Computed values

La3RuIn (Pm-3m, #221) by DFT (r2SCAN) -> density 6.46 g/cm3, cohesive energy (E_coh) 4.52 eV per atom, density of states at the Fermi energy 0.88 per eV per atom
CsCrF3 (P4/mmm, #123) by r²SCAN+U -> maximum local magnetic moment 3.22 μ_B, saturation magnetisation μ_0M_s 0.00 T, energy of the lowest non-ferromagnetic order relative to the ferromagnetic state -9 meV per magnetic atom
CaMn2As2 (P-3m1, #164) by DFT-PBE -> magnetic moment per atom 0.00 μB per atom
Na2PtO3 (C2/c, #15) by DFT-PBE -> V/N 11.5 A^3/atom; vs experiment: Na2PtO3 (Fddd): volume 11.17 Å³/atom (diffraction)
HfV2 (R-3m, #166) by DFT-PBE -> calculated band-gap energy 0.00 eV; vs experiment: HfV2 (C15 Laves (MgCu2 type), Fd-3m): band gap 0 eV (a metal, no gap)
tistarite (Ti2O3) by DFT (r2SCAN) -> density 4.63 g/cm3, energy relative to the most stable decomposition products -22 meV per atom, cohesive energy (E_coh) 6.74 eV per atom, density of states at the Fermi energy 0.21 per eV per atom; vs experiment: density 4.574 g/cm³ (X-ray), cohesive energy 6.7 eV per atom (heat of atomization of crystalline solid)
KBa2CoO5 (P-1) by r²SCAN+U -> magnetic moment per atom 0.56 μB per atom
K3VO4 (Cmc2_1, #36) by DFT (r2SCAN) -> magnetic moment per atom 0.00 μB per atom
Rh4Ir (P-3m1, #164) by DFT (r2SCAN) -> bulk modulus K 301 GPa
VW8 (I4/mmm, #139) by DFT (r2SCAN) -> magnetic moment per atom 0.00 μB per atom
CsCu2I3 (Cmcm, #63) by r²SCANh -> V/N 36.0 A^3/atom; vs experiment: volume 34.94 Å³/atom (diffraction)
Y2Hf5O13 (P1) by DFT-PBE -> formation enthalpy -3.48 eV per atom